Calculations on tetragonal ordered Ge0.5Si2.5N4 (I-4) with SevenNet-l3i5+D3(BJ) (machine-learned potential) yield a volume per atom of 10 Å³/atom.

With LDA, we obtain for tetragonal Al3PAs2 (I-4m2) a volume per atom of 22 Å³/atom.

Calculations on hexagonal YCuAl (P-62m) with PBEsol yield a volume per atom of 19 Å³/atom.

Measurements on CdTe (F-43m) find a volume of 34.01 Å³/atom (diffraction). With PW91, we obtain for wurtzite CdTe (P63mc) a volume per atom of 36 Å³/atom.

With PBE, we obtain for trigonal Ga2AlPAs2 (P3m1) (-2.4% uniaxial deformation along [0001]) a volume per atom of 22 Å³/atom.

In experiments on unstrained Zn2As2O7 (C2/c), the volume is 12.13 Å³/atom (240 K, diffraction). Calculations on Zn2As2O7 (C2/m) (-1.2% biaxial strain in the (010) plane) with MACE-MPA-0 (machine-learned potential) yield a volume per atom of 12 Å³/atom.

In experiments on InAs (F-43m), the volume is 27.79 Å³/atom (diffraction). Calculations on NaCl-type InAs with r2SCAN yield a volume per atom of 23 Å³/atom.

Calculations on tetragonal PbAl2HfO6 (P4/mmm) with SevenNet-0+D3(BJ) (machine-learned potential) yield a volume per atom of 10 Å³/atom.

Experimentally, Ta2Co (I4/mcm) has a volume of 15.49 Å³/atom (diffraction). Calculations on tetragonal Ta2Co (I4/mcm) with SevenNet-0 (machine-learned potential) yield a volume per atom of 16 Å³/atom.

When Cu2NiSn (Fm-3m) is measured, the volume is 13.26 Å³/atom (diffraction). With PET-OMat-S (machine-learned potential), we obtain for cubic Cu2NiSn (F-43m) a volume per atom of 14 Å³/atom.

Calculations on ZrPtS2Se2 (P2/m) with GFN1-xTB (tight binding) (remark: doubtful: it relaxed to a cell whose proportions differ from the given one's by over 8%) yield a volume per atom of 21 Å³/atom.

Calculations on tetragonal EuIn2SiGe (I4mm) with SevenNet-0 (machine-learned potential) yield a volume per atom of 25 Å³/atom.

With PET-OMat-S (machine-learned potential), we obtain for NbRuCoNi (Pmmm) a volume per atom of 13 Å³/atom.

Calculations on Mg3B5C (Amm2) with PET-OMAD-S (machine-learned potential) yield a volume per atom of 9 Å³/atom.

Calculations on hexagonal CuSn4P3 (P-6m2) (under 1 GPa pressure) with PET-OMat-S (machine-learned potential) yield a volume per atom of 22 Å³/atom.

With PBE, we obtain for tetragonal LaPd2Ge2 (I4/mmm) (under 2 GPa pressure) a volume per atom of 19 Å³/atom.

Calculations on gamma-InSe (-1% uniaxial deformation along [0001]) with SevenNet-0+D3(BJ) (machine-learned potential) yield a volume per atom of 30 Å³/atom.

Calculations on monoclinic YGaAl2N4 (C2/m) with PBEsol yield a volume per atom of 10 Å³/atom.

Calculations on orthorhombic La2Ru6InSi3 (Pmm2) with MACE-MPA-0 (machine-learned potential) (remark: doubtful: it relaxed to a cell whose proportions differ from the given one's by over 8%) yield a volume per atom of 18 Å³/atom.

With PBEsol, we obtain for rhombohedral MnCoSn2O6 (R3) ((0001) biaxial strain, ε = -3.6%) a volume per atom of 11 Å³/atom.

As measured, NbC (Fm-3m) at ambient pressure has a volume of 11.16 Å³/atom (diffraction). Calculations on B1 NbC (under 4.5 GPa pressure) with PBEsol yield a volume per atom of 11 Å³/atom.

Calculations on orthorhombic ordered Hf0.25Ti0.75Si (Pmmm) ((001) biaxial strain, ε = +3%) with r2SCAN yield a volume per atom of 16 Å³/atom.

Measurements on PbHfO3 (Pbam) find a volume of 14.12 Å³/atom (diffraction). With PET-MAD-S 1.6 (machine-learned potential), we obtain for cubic perovskite PbHfO3 a volume per atom of 14 Å³/atom.

Calculations on CuAu-ordered Al0.5Ga0.5As (P-4m2) (-0.5% uniaxial deformation along [100]) with GFN1-xTB (tight binding) yield a volume per atom of 23 Å³/atom.